{"compound": "AsCdI", "space_group": "P21/m", "system": "+3% isotropic strain within the (001) plane", "method": "TASK", "density of states within about 0.2 eV of the Fermi level [states/eV per atom]": 0.196}
{"compound": "BaCdNH", "space_group": "P63mc", "method": "HSE", "calculated band gap [eV]": 2.0}
{"compound": "thortveitite-type zinc pyrovanadate", "system": "strained +3.6% in shear between [010] and [100]", "method": "GGA-PBEsol", "remark": "doubtful: it relaxed to a cell whose proportions differ from the given one's by over 8%", "hole mass (harmonic mean over directions) [m_e]": 2.437, "energy relative to the unstrained cell [meV/atom]": 1.056, "shear stress [GPa]": 0.760}
{"compound": "Pt3Ti5", "space_group": "P-4m2", "method": "EAM (force field)", "volume [Å³/atom]": 17}
{"compound": "MoReS6Sn", "space_group": "P3m1", "method": "TPSS", "calculated band gap [eV]": 0.0}
{"compound": "ordered SnS0.5Se0.5", "system": "two-dimensional (2D) nanosheet, biaxially strained in plane by +2.25%", "method": "PBE0@PBE", "electron affinity [eV]": 3.0}
{"compound": "NV6", "space_group": "P-31m", "method": "OFR2", "remark": "doubtful: it includes the strain energy of another functional's geometry", "energy of formation [eV/atom]": -0.3}
{"compound": "Ga12V", "space_group": "Im-3", "method": "TM", "net moment [μB/atom]": 0.1}
{"compound": "trifluorosilane (SiHF3)", "space_group": "P63", "system": "at p = 8 GPa", "method": "HSE06+D3", "remark": "doubtful: two programs disagree under rVV10", "lattice constant c [Å]": 4.284}
{"compound": "methane (CH4)", "space_group": "I-43m", "system": "at p = 1.5 GPa", "method": "non-SCC DFTB+LJ (tight binding)", "calculated smallest direct gap [eV]": 19.91}
{"compound": "orthorhombic iridium monosilicide", "method": "GGA-PBEsol", "volume [Å³/atom]": 14, "measured": "volume 13.99 Å³/atom (diffraction)"}
{"compound": "LuN2Y", "space_group": "P-3m1", "system": "(0001) in-plane biaxial strain of +2.4%, no out-of-plane cell relaxation", "method": "DFT-LDA", "calculated band gap [eV]": 0.0}
{"compound": "Fe7Sn", "space_group": "I4/mmm", "system": "-1% strain applied along the [001] axis", "method": "PBEsol+DMFT", "largest lasting moment of a d shell in the paramagnet [μB]": 2.346, "largest instantaneous moment of a d shell [μB]": 2.610}
{"compound": "Pd8Tl", "space_group": "I4/mmm", "method": "SCAN+rVV10", "calculated band gap [eV]": 0.0}
{"compound": "Al2Co3Ir2Pt", "space_group": "Pmmm", "system": "+0.5% isotropic strain within the (001) plane", "method": "GGA-PBEsol", "net moment [μB/atom]": 0.6}
{"compound": "Pb3MgSe4", "space_group": "R-3m", "method": "PET-OMAD-S (machine-learned potential)", "remark": "without LO-TO splitting", "top optical phonon [cm-1]": 227}
{"compound": "Ge2K2O7PbSr", "space_group": "P3", "method": "GGA-PBEsol", "energy of formation [eV/atom]": -1.8}
{"compound": "rock-salt lead(II) telluride", "space_group": "Fm-3m", "system": "strained +3.6% in shear between [110] and [001]", "method": "HISS", "calculated band gap [eV]": 1.0, "measured": "unstrained PbTe (rock salt, Fm-3m): band gap 0.19 eV (4 K, earlier experiment)"}
{"compound": "CoCu", "space_group": "P-3m1", "method": "rSCAN", "density of states within about 0.2 eV of the Fermi level [states/eV per atom]": 0.570, "spin polarisation near the Fermi level [%]": -54.99, "largest spin moment on one atom [μB]": 1.946}
{"compound": "LaN2OTa", "space_group": "Fmmm", "system": "+1.5% isotropic strain within the (100) plane", "method": "vdW-DF-C09", "calculated smallest direct gap [eV]": 0.751, "measured": "unstrained LaN2OTa (alloy, Imma): band gap 2.0 eV (optical measurement)"}
{"compound": "O8S2Sn", "space_group": "C2/m", "system": "at p = 3 GPa", "method": "r²SCAN+rVV10", "mean electron mass [m_e]": 0.67}
{"compound": "Br2SSn2", "space_group": "R-3m", "method": "BEEF-vdW", "remark": "without LO-TO splitting", "top optical phonon [cm-1]": 200}
{"compound": "AgIn2Zn", "space_group": "R-3m", "method": "r²SCAN", "volume [Å³/atom]": 21}
{"compound": "VMo2O8", "space_group": "C2/m", "system": "on the lattice of TaMo2O8", "method": "v2-sregTM", "calculated band gap [eV]": 0.0}
{"compound": "B3Cr", "space_group": "R-3m", "system": "using the MoB3 cell parameters", "method": "r²SCAN", "elastic constant C44 [GPa]": 129.7, "Poisson's ratio (Hill average)": 0.124, "longitudinal speed of sound in a polycrystal [km/s]": 9.244, "transverse speed of sound in a polycrystal [km/s]": 6.054, "elastic Debye temperature [K]": 943.7}
{"compound": "AgAl3NiRh", "space_group": "Amm2", "method": "MACE-MPA-0 (machine-learned potential)", "remark": "without LO-TO splitting", "top optical phonon [cm-1]": 314}
{"compound": "AgCu7", "space_group": "R-3m", "method": "SevenNet-l3i5 (machine-learned potential)", "lowest optical phonon at the zone centre (negative if imaginary) [cm⁻¹]": 36.49}
{"compound": "Fe5Pt3", "space_group": "I-4m2", "method": "MACE-MPA-0 (machine-learned potential)", "shear modulus (Hill average) [GPa]": 60.94, "Young's modulus (Hill average) [GPa]": 164.7, "elastic constant C11 [GPa]": 216.1, "elastic constant C12 [GPa]": 178.1, "elastic constant C13 [GPa]": 154.9, "elastic constant C33 [GPa]": 255.7}
{"compound": "YInI", "space_group": "P-3m1", "method": "r²SCAN+D3(BJ)", "density [g/cm³]": 5.572, "mean distance to the nearest neighbour [Å]": 3.004, "lattice constant a [Å]": 4.461, "lattice constant c [Å]": 11.43, "mean distance from the In site to its 3 nearest neighbours [Å]": 2.765}
{"compound": "Nb3Ru5Ti2", "space_group": "P4/mmm", "system": "strained +4.5% in shear between [001] and [110]", "method": "r²SCAN", "mean distance to the nearest neighbour [Å]": 2.629, "shortest distance from Ru to its first shell of neighbours [Å]": 2.598, "longest distance from Ru to its first shell of neighbours [Å]": 3.333}
{"compound": "AlGaInN3", "space_group": "Pmm2", "system": "Pmm2 atomic arrangement with 60% mixed pairs", "method": "MACE-MPA-0 (machine-learned potential)", "volume [Å³/atom]": 13}
{"compound": "ordered NaLiMg0.5Zn0.5Te2", "space_group": "Cm", "system": "+3.6% strain applied along the [010] axis", "method": "r²SCAN", "hole mass (harmonic mean over directions) [m_e]": 0.587, "energy relative to the unstrained cell [meV/atom]": 4.695, "uniaxial stress, positive in tension [GPa]": 1.518}